Simulation summary

Q: What does TM give for Ga<sub>2</sub>Ru<sub>2</sub>Sr (space group I4/mmm)?
A: The volume is 18.8 Å3/atom.

Task: estimate the PET-MAD-S 1.6 (machine-learned potential) result for RuZrSi (space group Ima2).
Answer: volume 15.8 Å3/atom
In experiments on RuZrSi (P-62m), the volume is 15.78 Å³/atom (diffraction).

Q: What does PET-MAD-S 1.6 (machine-learned potential) give for Zr<sub>5</sub>PbC<sub>3</sub>Ge<sub>3</sub> (space group P3m1)?
A: The volume is 20.9 Å3/atom.

Task: estimate the rev-vdW-DF2 result for bismuthinite (Bi2S3) (space group Pnma).
Answer: volume 24.9 Å3/atom
In experiments on Bi2S3 (Pnma), the volume is 25.35 Å³/atom (diffraction).